Calculated properties

When BaSrMoO4 (I4mm) is calculated with LDA, the unit cell dimension a is 3.905 Å, the c-axis lattice parameter is 13.07 Å, the theoretical density is 6.412 g/cc, the avg. NN distance rNN is 2.153 Å and the mean bond length at the Mo site for 6-fold coordination is 1.996 Å.

We ran PBE+D3(BJ) on an indium dopant on a tungsten site (site 2 of 2) in WTeS (C2/m) (12.5% In substitution) and found that its unit cell dimension a is 27.15 Å, its lattice parameter b is 3.369 Å, its c-axis lattice parameter is 5.730 Å, its average bond length at the dopant site (3 nearest neighbors) is 2.520 Å and its relative change in mean atomic volume is 3.183 %.

We ran GGA-PBEsol on As substituting for Ge (next to 4 Ge) in Ge3Si (R3m) (1 in 21) and found that its unit cell dimension a is 3.973 Å, its c-axis lattice parameter is 19.60 Å, its average bond length at the dopant site (4 nearest neighbors) is 2.499 Å and its relative change in mean atomic volume is 0.675 %.

When a (100)-oriented slab of LaNi2Si2 (thickness: approx. 8 Å, indexing: ordered cell) is calculated with GGA-PBEsol, the unit cell dimension a is 4.076 Å, the lattice parameter b is 9.552 Å, the avg. NN distance rNN is 2.402 Å and the geometric thickness (center to center of the outermost atoms) is 6.205 Å.

When NiAl (Pm-3m) is measured, a = 2.88 Å (B2, kappa-iii precipitate in cast nickel-aluminium bronze) and the density is 5850 kg/m³. When B2 nickel monoaluminide is calculated with GGA-PBEsol, the unit cell dimension a is 2.863 Å, the theoretical density is 6.065 g/cc, the avg. NN distance rNN is 2.479 Å and the shortest nearest-neighbor distance is 2.479 Å.

We ran r²SCAN on a phosphorus dopant on a selenium site in Cd4Se2STe (Pmm2) (12.5% P substitution) and found that its unit cell dimension a is 4.329 Å, its lattice parameter b is 8.745 Å, its c-axis lattice parameter is 6.161 Å, its average bond length at the dopant site (4 nearest neighbors) is 2.502 Å and its relative change in mean atomic volume is -0.901 %.

We ran GGA-PBE on RhCo2Ni (Pmm2) and found that its unit cell dimension a is 2.593 Å, its lattice parameter b is 4.124 Å and its c-axis lattice parameter is 4.448 Å.

We ran GGA-PBE on F substituting for O (3-fold site) in monoclinic HfO2 (P21/c) (1 in 16) and found that its unit cell dimension a is 5.190 Å, its lattice parameter b is 5.206 Å, its c-axis lattice parameter is 5.364 Å, its average bond length at the dopant site (3 nearest neighbors) is 2.211 Å and its relative change in mean atomic volume is 0.499 %.

When Mo3VS6Te2 (P3m1) is calculated with PBE+D3(BJ), the unit cell dimension a is 3.230 Å and the c-axis lattice parameter is 24.81 Å.

When a gallium dopant on an aluminum site in Ti2RuAl (P4/mmm) (25% Ga substitution) is calculated with GGA-PBEsol (remark: doubtful: differences from other cells or methods may come from unequal k-meshes, smearings or other settings), the unit cell dimension a is 4.215 Å and the c-axis lattice parameter is 3.321 Å.

We ran GGA-PBEsol on Na substituting for Ag (3-fold site) in Ag5Pb2O6 (P-31m) (1 in 10) and found that its unit cell dimension a is 5.947 Å, its c-axis lattice parameter is 6.405 Å, its average bond length at the dopant site (3 nearest neighbors) is 2.270 Å and its relative change in mean atomic volume is 0.749 %.

When P substituting for As in Ca2AsH (P4/mmm) (1 in 8) is calculated with GGA-PBEsol, the unit cell dimension a is 4.693 Å, the c-axis lattice parameter is 3.828 Å, the average bond length at the dopant site (8 nearest neighbors) is 2.999 Å and the relative change in mean atomic volume is -0.709 %.

We ran GGA-PBEsol on a gallium dopant on a silicon site (next to 6 Mn and 3 Ta) in TaMnSi (P31m) (1 of 9 replaced) and found that its unit cell dimension a is 6.360 Å, its c-axis lattice parameter is 3.461 Å, its average bond length at the dopant site (9 nearest neighbors) is 2.496 Å and its relative change in mean atomic volume is 0.638 %.

When B2AsSb (P-4m2) is calculated with GGA-PBE, the unit cell dimension a is 3.561 Å, the c-axis lattice parameter is 5.058 Å, the theoretical density is 5.651 g/cc, the avg. NN distance rNN is 2.157 Å and the mean bond length at the Sb site for 4-fold coordination is 2.242 Å.

We ran GGA-PBE on a silicon dopant on a gallium site (site 1 of 2) in defect chalcopyrite zinc gallium telluride (1 of 10 replaced) and found that its unit cell dimension a is 6.070 Å, its c-axis lattice parameter is 11.99 Å, its average bond length at the dopant site (4 nearest neighbors) is 2.628 Å and its relative change in mean atomic volume is 0.188 %.

We ran GGA-PBE on TiVCN (R3m) and found that its unit cell dimension a is 2.972 Å and its c-axis lattice parameter is 14.64 Å.

When MgSn2O5 (Cmcm) is calculated with GGA-PBEsol, the unit cell dimension a is 3.947 Å, the lattice parameter b is 10.35 Å, the c-axis lattice parameter is 10.21 Å, the theoretical density is 5.439 g/cc, the avg. NN distance rNN is 2.019 Å and the shortest nearest-neighbor distance is 1.976 Å.

We ran GGA-PBE on a germanium dopant on a gallium site (site 2 of 2) in beta-gallium(III) selenide (Cc) (1 of 12 replaced) and found that its unit cell dimension a is 6.829 Å, its lattice parameter b is 12.04 Å, its c-axis lattice parameter is 6.832 Å, its average bond length at the dopant site (4 nearest neighbors) is 2.578 Å and its relative change in mean atomic volume is 0.985 %.

We ran r²SCAN on an ultrathin sheet of BiSb3O4Br4 and found that its unit cell dimension a is 5.415 Å and its geometric thickness (center to center of the outermost atoms) is 5.681 Å.

Measurements on BaFe2As2 (I4/mmm) find a = 3.957, c = 12.969 Å (tetragonal ThCr2Si2-type, 175 K, neutron powder diffraction). We ran GGA-PBE on Ba-122 (Ba122) (remark: doubtful) and found that its unit cell dimension a is 3.964 Å, its c-axis lattice parameter is 12.58 Å, its theoretical density is 6.701 g/cc, its avg. NN distance rNN is 2.538 Å and its shortest nearest-neighbor distance is 2.320 Å.

We ran PBE+D3(BJ) on a lead dopant on a gallium site (site 1 of 4) in Ga4Te3S (P3m1) ((0001)-oriented, in-plane biaxial strain of -2%, 1 of 16 sites doped) and found that its unit cell dimension a is 3.895 Å, its c-axis lattice parameter is 16.65 Å, its average bond length at the dopant site (4 nearest neighbors) is 2.842 Å and its relative change in mean atomic volume is 0.317 %.

We ran GGA-PBEsol on Nb substituting for Hf in Ba3ZrHf2O9 (P4/mmm) (1 in 4) and found that its unit cell dimension a is 4.151 Å, its c-axis lattice parameter is 12.46 Å, its average bond length at the dopant site (6 nearest neighbors) is 2.035 Å and its relative change in mean atomic volume is -0.998 %.

When K substituting for Rb in RbFe2As2 (I4/mmm) (1 in 5) is calculated with GGA-PBEsol, the unit cell dimension a is 3.694 Å, the c-axis lattice parameter is 14.40 Å, the average bond length at the dopant site (20 nearest neighbors) is 3.724 Å and the relative change in mean atomic volume is -0.819 %.

We ran GGA-PBEsol on GeSiO4 (Pmn21) and found that its unit cell dimension a is 2.785 Å, its lattice parameter b is 8.649 Å, its c-axis lattice parameter is 4.301 Å, its theoretical density is 5.281 g/cc, its avg. NN distance rNN is 1.814 Å and its mean bond length at the Ge site for 6-fold coordination is 1.878 Å.